First-principles data

formula; space group; case; method; V/N [Å³ per atom]; experiment
SiO₂; Fd3̄m; under uniaxial strain of +2.4% in the [001] direction; PBE+D3(BJ); 17; unstrained SiO2 (Fd-3m): volume = 15.04 Å³/atom (diffraction)
Ti3Al5; Pmmm; +2% biaxial strain in the (010) plane; EAM (force field); 17; -
Zn4SSe2Te; P3m1; +2.4% biaxial strain in the (0001) plane; GGA-PBE; 25; -
Ga₃NAs₂; P3m1; -; PET-OMat-S (machine-learned potential); 20; -
SnGe₂Si₃N₈; C2/m; -; GGA-PBEsol; 10; -
Ti₂SiGe; Pmmm; P = 15 GPa; GGA-PBE; 14; -
InGa₂P₃; P3m1; under uniaxial strain of -2% in the [0001] direction; GFN1-xTB (tight binding); 23; -
HfZrN₂; P6̄m2; P6̄m2 ordered phase, 50% dissimilar pairs; GGA-PBE; 12; -
rocksalt SnTe; -; P = 1 GPa; LDA; 30; SnTe (Fm-3m) at ambient pressure: volume = 31.55 Å³/atom (diffraction)
In3P2As; P-3m1; -; GFN1-xTB (tight binding); 20; -
KNbO3; P4mm; -1.5% uniaxial strain along [110]; r2SCAN+D3(BJ)-ATM; 13; unstrained KNbO3 (P4mm): volume = 12.98 Å³/atom (diffraction)
AgCu₄; C2/m; (100)-plane biaxial strain: +1%; MACE-MPA-0 (machine-learned potential); 13; -
NbAlN₂; P3̄m1; (0001)-plane biaxial strain: -1.2%; r²SCAN; 9; -
HfAgGa₂; P4/mmm; (001)-plane biaxial strain: -1.5%; r²SCAN; 17; -
WVO₄; P6̄m2; -; vdW-DF-C09; 11; -
rocksalt AlAs; -; -; GGA-PBE; 19; AlAs (F-43m): volume = 22.67 Å³/atom (diffraction)